| formula | space group | system | experiment | method | remark | result |
|---|---|---|---|---|---|---|
| B2 cobalt aluminide | - | - | - | HSE06 | - | near-Fermi-level density of states (DOS, window half-width ≈ 0.4 eV) 0.261 states/eV per atom; largest normal-mode wavenumber at the simulation cell's Brillouin-zone center 406.4 1/cm |
| GaAl2BSb4 | No. 6 | - | - | HSE06 | - | frequency of the lowest Γ-point optical mode (negative values denote imaginary frequencies) 60.96 1/cm |
| lithium barium orthosilicate | No. 121 | - | - | r2SCAN | without LO-TO splitting | highest-frequency Γ mode without LO–TO splitting 864 1/cm |
| Ca3ZnO | Pm-3m | - | - | SCAN | - | calculated band gap Eg 0.0 eV |
| HfSn3O8 | Pmmm | - | - | r2SCAN | - | mean atomic volume 12 Å³/atom |
| IrRh4Al5 intermetallic | No. 83 | - | - | HSE12s+SOC | - | near-Fermi-level density of states (DOS, window half-width ≈ 0.2 eV) 0.195 states/eV per atom |
| Heusler HfRu2Sn | No. 225 | - | - | PBEsol | - | mean atomic volume 16 Å³/atom |
| KTaAs2 | I-42d | +0.8% biaxial strain in the (001) plane | - | PBEsol | - | energy relative to the unstrained structure 0.388 meV/atom; direction-averaged in-plane stress σip (positive for tension) 0.235 GPa |
| Rb2Li2ThO4 (rubidium lithium thorium oxide) | No. 12 | - | - | r2SCAN+D3(BJ)-ATM | - | frequency of the lowest Γ-point optical mode (negative values denote imaginary frequencies) 47.56 1/cm; mean electronic dielectric constant ε∞ 3.227; directionally averaged long-wavelength refractive index 1.796 |
| gamma-TiAl | P4/mmm | -1% uniaxial strain along [001] | - | HISS | - | mean atomic volume 16 Å³/atom |
| nickel disilicide | No. 225 | ε_[110] = +1%, uniaxial | unstrained NiSi2 (Fm-3m): volume 13.17 Å³/atom (diffraction) | BEEF-vdW | - | mean atomic volume 13 Å³/atom |
| InGa4AlN6 (indium gallium aluminum nitride) | No. 156 | - | - | r2SCAN | - | formation enthalpy -0.7 eV per atom |
| Sc2Ga3N5 (scandium gallium nitride) | No. 44 | - | - | r2SCAN | - | formation enthalpy -1.1 eV per atom |
| monoclinic gallium oxide | - | biaxially strained by -2.4% in the (100) plane | unstrained Ga2O3 (β, C2/m): smallest direct gap 4.9 eV (ARPES) | HSE06 | - | calculated lowest direct bandgap 4.328 eV |
| BaRu2S4O2 | No. 5 | - | - | LDA | - | formation enthalpy -1.1 eV per atom |
| ZrAg4 intermetallic | No. 87 | - | - | HSE06 | - | near-Fermi-level density of states (DOS, window half-width ≈ 0.4 eV) 0.357 states/eV per atom |